SiSn in Pm-3m / GFN1-xTB (tight binding) / shear modulus (Hill average) 28.20 GPa / Young's modulus (Hill average) 79.86 GPa / energy relative to the Pmma structure -31.31 meV/atom / Poisson's ratio (Hill average) 0.416
SiO2 in I41/amd / rigid-ion Morse (force field) (remark: doubtful: it relaxed to a cell whose proportions differ from the given one's by over 8%) / shear modulus (Hill average) 92.84 GPa / Young's modulus (Hill average) 249.0 GPa / elastic constant C11 380.2 GPa / elastic constant C12 301.9 GPa / elastic constant C13 224.5 GPa / elastic constant C33 246.6 GPa [experimental value: SiO2 (amorphous, fused quartz): Young's modulus 70 GPa; SiO2 (amorphous, silica glass): shear modulus 31.2 GPa]
Pb5C4Ge in Imm2 / PET-OMat-S (machine-learned potential) / shear modulus (Hill average) 41.51 GPa / Young's modulus (Hill average) 103.3 GPa / Poisson's ratio (Hill average) 0.244 / longitudinal speed of sound in a polycrystal 3.707 km/s / transverse speed of sound in a polycrystal 2.156 km/s / elastic Debye temperature 256.1 K
hexagonal-diamond Ge in P63/mmc / PET-MAD-S 1.6 (machine-learned potential) / shear modulus (Hill average) 38.03 GPa / Young's modulus (Hill average) 94.08 GPa / elastic constant C11 114.7 GPa / elastic constant C12 38.56 GPa / elastic constant C13 22.81 GPa / elastic constant C33 139.2 GPa [experimental value: Ge (Fd-3m): shear modulus 54.8 GPa; Ge (cubic, Fd-3m): Young's modulus 130.3 GPa (298 K)]
rock salt GaN in Fm-3m / GFN1-xTB (tight binding) / shear modulus (Hill average) 65.85 GPa / Young's modulus (Hill average) 165.8 GPa / elastic constant C11 208.8 GPa / elastic constant C12 67.39 GPa / elastic constant C44 62.80 GPa / Poisson's ratio (Hill average) 0.259 [experimental value: GaN (P63mc): Young's modulus 308 GPa (single crystal), Poisson's ratio 0.183 (298 K); GaN (hexagonal, P63mc): shear modulus 121 GPa (Voigt average of measured single-crystal stiffnesses)]
Ba2FeNbO6 in P4/mmm / PET-OMat-S (machine-learned potential) (remark: not the ground state) / shear modulus (Hill average) 87.53 GPa / Young's modulus (Hill average) 217.0 GPa / elastic constant C11 273.4 GPa / elastic constant C12 89.07 GPa / elastic constant C13 86.13 GPa / elastic constant C33 195.5 GPa
zinc blende CuCl / rSCAN / shear modulus (Hill average) 8.66 GPa / Young's modulus (Hill average) 24.75 GPa / elastic constant C11 64.88 GPa / elastic constant C12 54.86 GPa / elastic constant C44 12.49 GPa [experimental value: shear modulus 8.78 GPa (zincblende, Hill average from single-crystal stiffnesses, ultrasonic pulse), Young's modulus 24.8 GPa, C11 45.4 GPa (sphalerite), C12 36.3 GPa (cubic, single crystal, 298 K), C44 15.7 GPa (cubic ZnS structure)]
Ga2AsSb in P3m1, in the Al2AsSb lattice / WC / shear modulus (Hill average) 32.36 GPa / Young's modulus (Hill average) 81.28 GPa / elastic constant C11 101.7 GPa / elastic constant C12 37.39 GPa / elastic constant C13 24.64 GPa / elastic constant C33 123.0 GPa
CdHgS2 in R3m / Stillinger-Weber (force field) / shear modulus (Hill average) 32.33 GPa / Young's modulus (Hill average) 83.13 GPa / elastic constant C11 110.9 GPa / elastic constant C12 42.70 GPa / elastic constant C13 39.85 GPa / elastic constant C33 115.3 GPa
In3GaPSb3 in Pmm2 / GGA-PBE / shear modulus (Hill average) 22.18 GPa / Young's modulus (Hill average) 56.66 GPa / Poisson's ratio (Hill average) 0.277 / Vickers hardness (empirical estimate) 3.349 GPa / longitudinal speed of sound in a polycrystal 3.712 km/s / transverse speed of sound in a polycrystal 2.061 km/s
GaP in R-3m / GFN1-xTB (tight binding) / shear modulus (Hill average) 33.26 GPa / Young's modulus (Hill average) 84.13 GPa / energy relative to the wurtzite structure 143.4 meV/atom / Poisson's ratio (Hill average) 0.265 / Vickers hardness (empirical estimate) 5.022 GPa / longitudinal speed of sound in a polycrystal 5.412 km/s [experimental value: GaP (F-43m): shear modulus 56.5 GPa, Poisson's ratio 0.31 (single crystal), longitudinal speed of sound 6.32 km/s (298 K); GaP (zincblende, F-43m): Young's modulus 142.9 GPa (isotropic polycrystal average), hardness 940 kgf/mm²]
KBa2PCl2 in P-6m2 / PET-OMat-S (machine-learned potential) / shear modulus (Hill average) 12.19 GPa / Young's modulus (Hill average) 30.92 GPa / elastic constant C11 40.08 GPa / elastic constant C12 19.55 GPa / elastic constant C13 6.05 GPa / elastic constant C33 56.61 GPa
L10 NiFe in P4/mmm / PET-OMat-S (machine-learned potential) / shear modulus (Hill average) 84.99 GPa / Young's modulus (Hill average) 218.8 GPa / elastic constant C11 326.2 GPa / elastic constant C12 28.81 GPa / elastic constant C13 140.6 GPa / elastic constant C33 283.0 GPa
delafossite AgInO2 in R-3m / GGA-PBEsol / shear modulus (Hill average) 31.62 GPa / Young's modulus (Hill average) 87.43 GPa / elastic constant C11 170.5 GPa / elastic constant C12 73.09 GPa / elastic constant C13 90.65 GPa
zinc-blende SiGe in F-43m / GFN1-xTB (tight binding) / shear modulus (Hill average) 39.23 GPa / Young's modulus (Hill average) 100.5 GPa / elastic constant C11 114.6 GPa / elastic constant C12 57.30 GPa / elastic constant C44 48.44 GPa
Hg4Te3Se in P-43m / GGA-PBE (remark: doubtful) / shear modulus (Hill average) 10.48 GPa / Young's modulus (Hill average) 28.65 GPa / elastic constant C11 43.56 GPa / elastic constant C12 31.89 GPa / elastic constant C44 15.51 GPa / Poisson's ratio (Hill average) 0.366
wurtzite InAs in P63mc / GGA-PBE / shear modulus (Hill average) 24.48 GPa / Young's modulus (Hill average) 62.78 GPa / elastic constant C11 83.26 GPa / elastic constant C12 35.00 GPa / elastic constant C13 24.68 GPa / elastic constant C33 97.07 GPa [experimental value: InAs (F-43m): shear modulus 29.5 GPa (isotropic average of measured elastic constants), Young's modulus 76 GPa (polycrystal)]
GaAlSb2 in R3m / AM05 / shear modulus (Hill average) 31.30 GPa / Young's modulus (Hill average) 78.18 GPa / elastic constant C11 98.82 GPa / elastic constant C12 31.42 GPa / elastic constant C13 25.62 GPa
NbAs in I41md, in the NbP lattice / GGA-PBEsol / shear modulus (Hill average) 112.5 GPa / Young's modulus (Hill average) 295.7 GPa / elastic constant C11 405.6 GPa / elastic constant C12 243.7 GPa / elastic constant C13 201.2 GPa / elastic constant C33 314.7 GPa
Ti2SnSiO8 in Pmmm / rigid-ion Morse (force field) / shear modulus (Hill average) 110.6 GPa / Young's modulus (Hill average) 287.8 GPa / Poisson's ratio (Hill average) 0.302 / longitudinal speed of sound in a polycrystal 8.849 km/s / transverse speed of sound in a polycrystal 4.717 km/s / elastic Debye temperature 720.6 K
Hf2SSe3 in P3m1 / PBE+D3(BJ) / shear modulus (Hill average) 27.26 GPa / Young's modulus (Hill average) 65.95 GPa / elastic constant C11 127.7 GPa / elastic constant C12 24.89 GPa / elastic constant C13 8.98 GPa
MgTiO3 in Pm-3m / GGA-PBEsol / shear modulus (Hill average) 91.32 GPa / Young's modulus (Hill average) 236.9 GPa / elastic constant C11 365.4 GPa / elastic constant C12 108.9 GPa / elastic constant C44 72.57 GPa
WMoN2 in P3m1 / PET-OMat-S (machine-learned potential) / shear modulus (Hill average) 205.7 GPa / Young's modulus (Hill average) 520.0 GPa / elastic constant C11 618.3 GPa / elastic constant C12 250.6 GPa / elastic constant C13 209.1 GPa / elastic constant C33 734.8 GPa
ZrRuSi2 in Pmc21 / PET-MAD-S 1.6 (machine-learned potential) / shear modulus (Hill average) 83.86 GPa / Young's modulus (Hill average) 211.4 GPa / Poisson's ratio (Hill average) 0.261 / longitudinal speed of sound in a polycrystal 6.296 km/s / transverse speed of sound in a polycrystal 3.583 km/s / elastic Debye temperature 472.6 K
Sn8SSe3Te4 in C2/m / PET-MAD-S 1.6 (machine-learned potential) / shear modulus (Hill average) 22.69 GPa / Young's modulus (Hill average) 57.86 GPa
TaNb2CP2 in Cm / SevenNet-l3i5 (machine-learned potential) / shear modulus (Hill average) 96.22 GPa / Young's modulus (Hill average) 252.6 GPa / Poisson's ratio (Hill average) 0.313 / longitudinal speed of sound in a polycrystal 6.524 km/s / transverse speed of sound in a polycrystal 3.406 km/s / elastic Debye temperature 463.1 K
Cr2MnB2 in P4/mbm / MACE-MPA-0 (machine-learned potential) (remark: not the ground state) / shear modulus (Hill average) 187.6 GPa / Young's modulus (Hill average) 455.6 GPa / elastic constant C11 541.6 GPa / elastic constant C12 139.9 GPa / elastic constant C13 177.3 GPa / elastic constant C33 351.9 GPa
TiNi3 in Pm-3m, in the TiPt3 lattice / EAM (force field) / shear modulus (Hill average) 19.17 GPa / Young's modulus (Hill average) 52.45 GPa / elastic constant C11 78.19 GPa / elastic constant C12 60.24 GPa / elastic constant C44 31.68 GPa / Poisson's ratio (Hill average) 0.368
KLaSn2O6 in Cmmm, on the lattice of KLaTi2O6 / MACE-MPA-0 (machine-learned potential) / shear modulus (Hill average) 107.5 GPa / Young's modulus (Hill average) 284.6 GPa / Poisson's ratio (Hill average) 0.324 / longitudinal speed of sound in a polycrystal 7.710 km/s / transverse speed of sound in a polycrystal 3.932 km/s / elastic Debye temperature 569.5 K
ZnSiO3 in C2/m / GGA-PBE / shear modulus (Hill average) 59.74 GPa / Young's modulus (Hill average) 159.9 GPa / Poisson's ratio (Hill average) 0.338 / longitudinal speed of sound in a polycrystal 7.144 km/s / transverse speed of sound in a polycrystal 3.531 km/s
PbZn2N2 in P-3m1 / GGA-PBE / shear modulus (Hill average) 49.51 GPa / Young's modulus (Hill average) 129.0 GPa / elastic constant C11 187.6 GPa / elastic constant C12 68.42 GPa / elastic constant C13 78.85 GPa / elastic constant C33 157.2 GPa
Pt / PET-OMat-S (machine-learned potential) / shear modulus (Hill average) 46.08 GPa / Young's modulus (Hill average) 130.2 GPa / elastic constant C11 277.2 GPa / elastic constant C12 237.2 GPa / elastic constant C44 79.71 GPa / Poisson's ratio (Hill average) 0.413 [experimental value: shear modulus 61 GPa (fcc, commercial purity), Young's modulus 167 GPa (293 K), C11 346 GPa (single crystal), C12 250.7 GPa (cubic, single crystal), C44 76.5 GPa (fcc), Poisson's ratio 0.387 (polycrystal, 291 K, pure, cast)]